DFT results

MgCd2ZnO4 [Pm] by PBE0-1/3 -> calculated band gap Eg 3.5 eV
TiMo4Al3 [I4/mmm], on the lattice of TiCu4Al3 by DFT-HSE06 (remark: doubtful: it relaxed to a cell whose proportions differ from the given one's by over 8%) -> calculated band gap Eg 0.0 eV
LaS2 (lanthanum disulphide) [Immm] by HISS+SOC -> calculated band gap Eg 2.8 eV
monoclinic hafnium dioxide [P21/c], +2% biaxial strain in the (010) plane by DFT-HSE06 -> calculated band gap Eg 5.8 eV; vs measured: unstrained HfO2 (monoclinic, P21/c): band gap 6.0 eV (approximate)
In3Al3NP5 [P3m1], at 4.5 GPa by DFT-HSE06 -> calculated band gap Eg 0.4 eV
Tl2Cu6SeS3 [Cm] by DFT-HSE06 -> calculated band gap Eg 1.1 eV
W2RuNi [P4/mmm] by TM -> calculated band gap Eg 0.0 eV
InGa2AlSb2As2 [Amm2] by DFT-HSE06 -> calculated band gap Eg 0.6 eV
V2HfWS8 [Pmm2], on the lattice of V2TiWS8 by DFT-PBEsol -> calculated band gap Eg 0.0 eV
GeO2 (germanium oxide) [P21/c] by DD-r²SCANH -> calculated band gap Eg 7.8 eV; vs measured: GeO2 (rutile, P42/mnm): band gap 4.6 eV (single crystal, spectroscopic ellipsometry)
ScInS2 [R-3m], -0.5% biaxial strain in the (0001) plane by MS2 -> calculated band gap Eg 0.4 eV
LaYMn2Rh2P4 [C222] by rev-vdW-DF2 -> calculated band gap Eg 0.0 eV
full-Heusler HfPd2Sn, -0.8% biaxial strain in the (001) plane by DFT (LDA) -> calculated band gap Eg 0.0 eV
2H-InCuO2 by r²SCAN0 -> calculated band gap Eg 2.6 eV
NiGa2S4 (nickel thiogallate) [C2/m], -3% uniaxial strain along [010] by PBE0 -> calculated band gap Eg 2.5 eV; vs measured: unstrained NiGa2S4 (P-3m1): band gap 1.6 eV (0 K, indirect absorption edge against temperature)
CuInSiS4 [I-4], +1% biaxial strain in the (001) plane by DFT-PBEsol -> calculated band gap Eg 1.4 eV